We ran PBEsol on ordered TiGe0.75Si0.25 (P2_1/m, no. 11) and found that its shear elastic modulus is 86 GPa and its tensile modulus is 216 GPa.
We ran r2SCAN+rVV10 on Cs6I4S (R-3c, no. 167) and found that its shear elastic modulus is 6 GPa and its tensile modulus is 14 GPa.
We ran r2SCAN+D4 on ordered GeSe0.25S0.75 (P-1, no. 2) and found that its shear elastic modulus is 21 GPa and its tensile modulus is 51 GPa.
When Hg3Bi4Sb2 (P-1) is calculated with r2SCAN+rVV10, the shear elastic modulus is 10 GPa and the tensile modulus is 27 GPa.
When Cu2GaGePS3 (Cm, no. 8) is calculated with r²SCAN, the shear elastic modulus is 43 GPa and the tensile modulus is 111 GPa.
When Cu2AgSn (Fm-3m) is calculated with r²SCAN, the shear elastic modulus is 25 GPa and the tensile modulus is 69 GPa.
We ran r²SCAN on Mg23Sr6 (Fm-3m, no. 225) and found that its shear elastic modulus is 18 GPa and its tensile modulus is 46 GPa.
When Ba2CaBi2 (Cmc21) is calculated with r2SCAN+rVV10, the shear elastic modulus is 13 GPa and the tensile modulus is 34 GPa.
We ran r²SCAN on GeNd2S (C2/c, no. 15) and found that its shear elastic modulus is 45 GPa and its tensile modulus is 112 GPa.
We ran r2SCAN+D4 on Cl6Cu2Zr (P1, no. 1) and found that its shear elastic modulus is 11 GPa and its tensile modulus is 29 GPa.
We ran r²SCAN on Ti2NiB2 (P4/mbm) and found that its shear elastic modulus is 164 GPa and its tensile modulus is 396 GPa.
We ran r²SCAN on NbTaW (Fmm2, no. 42) and found that its shear elastic modulus is 57 GPa and its tensile modulus is 159 GPa. Measurements on NbTaW (bcc, Im-3m) find a Young's modulus of 316.7 GPa (film, nanoindentation).
We ran r2SCAN+rVV10 on AgIn3P2Se2 (P-4m2, no. 115) and found that its shear elastic modulus is 20 GPa and its tensile modulus is 54 GPa.
When Hf3NZr (P2/m, no. 10) is calculated with r2SCAN+rVV10, the shear elastic modulus is 84 GPa and the tensile modulus is 210 GPa.
We ran r²SCAN on O12OsSc6 (R-3, no. 148) and found that its shear elastic modulus is 77 GPa and its tensile modulus is 203 GPa.
We ran r²SCAN on Ca2BiMnO6 (P21/c) and found that its shear elastic modulus is 73 GPa and its tensile modulus is 190 GPa.
We ran r²SCAN on TiS2 (P-3m1) and found that its shear elastic modulus is 23 GPa and its tensile modulus is 56 GPa.
We ran r2SCAN+rVV10 on HfTe5 (Cmcm, no. 63) and found that its shear elastic modulus is 13 GPa and its tensile modulus is 33 GPa.
When CuO24Pb7Ti8 (P4mm, no. 99) is calculated with r²SCAN, the shear elastic modulus is 43 GPa and the tensile modulus is 107 GPa.
When Ca4Mn2O7 (Cmce, no. 64) is calculated with r²SCAN, the shear elastic modulus is 66 GPa and the tensile modulus is 166 GPa.
We ran r²SCAN on CaLa5S8 (I-4) and found that its shear elastic modulus is 34 GPa and its tensile modulus is 87 GPa.
When rocksalt AsIn is calculated with r²SCAN, the shear elastic modulus is 33 GPa and the tensile modulus is 85 GPa. Measurements on AsIn (F-43m) find a shear modulus of 29.5 GPa (isotropic average of measured elastic constants) and a Young's modulus of 74 GPa.
We ran r²SCAN on BiO6Sc3 (R-3, no. 148) and found that its shear elastic modulus is 61 GPa and its tensile modulus is 162 GPa.
When BiO11Sr2V3 (P-1, no. 2) is calculated with r2SCAN+U, the shear elastic modulus is 30 GPa and the tensile modulus is 79 GPa.